At the PBEsol level, B2NP (P3m1) shows a cell volume per atom of 8.7 A^3/atom.
According to PBEsol, Ta4CN (P312) has a cell volume per atom of 13.3 A^3/atom.
According to r2SCAN, Cr3Pt (P63/mmc) has a cell volume per atom of 12.5 A^3/atom. Experimentally, Cr3Pt (Pm-3n) has a volume of 13.03 Å³/atom (diffraction).
At the PBE level, TiTaRu2 (P4/mmm) shows a cell volume per atom of 15.2 A^3/atom.